Crystal & Symmetry & System & Functional & Remark & Result & measured \\
\hline
Ba2LaTaO6 & Pmm2 & at 4 GPa & PET-OMat-S (machine-learned potential) & - & V/N 17.6 Å3/atom & - \\
Cd4SSeTe2 & Pm & - & PBEsol & doubtful: the gap is so narrow that the bands may be crossed or inverted & calculated smallest direct gap 0.028 eV & - \\
MgFeO2 & Pmmm & -0.5% isotropic strain within the (001) plane & MACE-MPA-0 (machine-learned potential) & doubtful & V/N 10.6 Å3/atom & - \\
HfNi4Sn & F-43m & - & PBEsol & - & calculated density 11.15 g/cc; mean nearest-neighbour distance 2.544 Å; lattice constant a 6.817 Å; ⟨d⟩ from the Hf site to its 16 NNs 2.857 Å & - \\
Ba2TaRuO6 & P4/mmm & -1% strain applied along the [100] axis & PBEsol & - & DOS within ~0.2 eV of EF 0.353 states/eV per atom; spin polarisation of the electronic states near the Fermi level -14.39 %; largest on-site spin moment 0.407 μB; total energy per atom referenced to zero strain 1.271 meV per atom; uniaxial stress (tension positive) -2.866 GPa & - \\
Sc3InGa2N6 & P3m1 & -3.6% biaxial strain in the (0001) plane & r2SCAN & - & V/N 10.3 Å3/atom & - \\
ordered In0.5Ga0.5Sb0.5As0.5 & P3m1 & - & PBE & - & enthalpy of formation -0.19 eV per atom & - \\
ordered Mg0.5Zn0.5O & Cm & +1.2% strain applied along the [010] axis & PBEsol & - & average electron effective mass 0.26 m₀ & - \\
In & Fm-3m & - & LDA & - & V/N 24.4 Å3/atom & In (I4/mmm): volume = 25.49 Å³/atom (diffraction) \\
ordered K0.75Rb0.25NaSe & P-43m & using the K3RbNa4Te4 cell parameters & PBE & - & calculated VBM–CBM gap 1.64 eV & - \\
rock salt InN & - & - & HSE06 & - & calculated VBM–CBM gap 0.98 eV & InN (phase not stated): band gap = 0.7 eV (298 K, low doping, approximate) \\
ordered Cd0.8Hg0.2Se & P3m1 & +2.4% isotropic strain within the (0001) plane & CHGNet 0.3.0 (machine-learned potential) & - & V/N 30.7 Å3/atom & - \\